InSbS [Pbam, no. 55] by HSE06 -> calculated E$_g$ 1.30 eV
SrCu3O4 [Pm-3n] by HSE06 -> calculated E$_g$ 2.27 eV
wurtzite ZnS by r2SCAN+rVV10 -> calculated E$_g$ 2.78 eV; vs experiment: band gap 3.91 eV (2H, 2 K, gap at Gamma)
Sr2PbTiO6 [P21/c] by HSE06 -> calculated E$_g$ 2.18 eV
Li$_2$LuCu$_2$Te$_4$ [P-3m1, no. 164] by optB86b-vdW -> calculated E$_g$ 0.00 eV
TmCoH$_3$ [Cmcm, no. 63] by HSE06 (remark: 4f levels left out) -> calculated E$_g$ 0.49 eV
CdP2 [P43212] by HSE06 -> calculated E$_g$ 0.12 eV; vs experiment: CdP2 (phase not stated): band gap 2.02 eV
Cs$_2$SnTe$_4$ [Pnma, no. 62] by r2SCAN+rVV10 -> calculated E$_g$ 0.86 eV
BiScS3 [P21/m] by HSE06 -> calculated E$_g$ 2.00 eV
AlSnSbTe [R3m, no. 160] by HSE06 -> calculated E$_g$ 0.56 eV
Ag$_2$CrF$_6$ [P321, no. 150] by HSE06 -> calculated E$_g$ 0.08 eV
Rb$_6$BaPb$_8$O$_{12}$ [R3, no. 146], start: r²SCAN by GW (G₀W₀@r2SCAN) -> calculated E$_g$ 3.31 eV
alpha-Cs$_2$CdI$_4$ by r2SCAN+rVV10 -> calculated E$_g$ 3.24 eV
BaCa4Se5 [R-3m], start: r²SCAN by GW (G₀W₀@r2SCAN) -> calculated E$_g$ 3.52 eV
Ni4GeSi7 [P-43m] by r²SCAN -> calculated E$_g$ 0.00 eV
Ag$_2$ZnSnS$_4$ [Pm, no. 6] by r2SCAN+rVV10 -> calculated E$_g$ 0.37 eV
GaSe [P-6m2] by HSE06+D3 -> calculated E$_g$ 1.68 eV; vs experiment: band gap 2.0 eV (300 K)
ZrGeO$_4$ [I4$_1$/amd, no. 141] by HSE06 -> calculated E$_g$ 6.37 eV
CaGe3Se4 [P1] by B3LYP -> calculated E$_g$ 2.16 eV
HgZnBe2Te4 [Pc] by r2SCAN+rVV10 -> calculated E$_g$ 1.59 eV
HfNbCN [P4/mmm, no. 123] by r²SCAN -> calculated E$_g$ 0.00 eV
ZnPd$_3$O$_7$ [P-1, no. 2] by HSE06 -> calculated E$_g$ 2.39 eV
ZnTiN$_2$ [I-42d, no. 122] by HSE06 -> calculated E$_g$ 2.74 eV
K$_2$BeSi$_4$ [F-43m, no. 216] by HSE06 -> calculated E$_g$ 2.11 eV
TlCu2TaTe4 [C2] by r2SCAN+rVV10 -> calculated E$_g$ 1.14 eV
Li4RhH5 [I4/m] by r²SCAN -> calculated E$_g$ 0.00 eV
NaInSe$_2$ [R-3m, no. 166] by HSE06 -> calculated E$_g$ 1.83 eV
Li$_{18}$ZnNi$_3$Mn$_4$(CO$_3$)$_8$F$_{18}$ [P-1, no. 2] by HSE06 -> calculated E$_g$ 4.46 eV
wurtzite BeTe [P63mc] by evGW0 -> calculated E$_g$ 3.53 eV; vs experiment: BeTe (F-43m): band gap 2.8 eV (indirect)
Tl2ZnSiTe4 [I-42m] by HSE06 -> calculated E$_g$ 1.00 eV
Ca$_7$Pb$_6$La$_2$Ge$_6$Si$_3$O$_{34}$ [Pm, no. 6] by DD-RSH-CAM with spin-orbit coupling -> calculated E$_g$ 5.12 eV
RbPO$_3$ [P2$_1$/c, no. 14] by HSE06 -> calculated E$_g$ 7.30 eV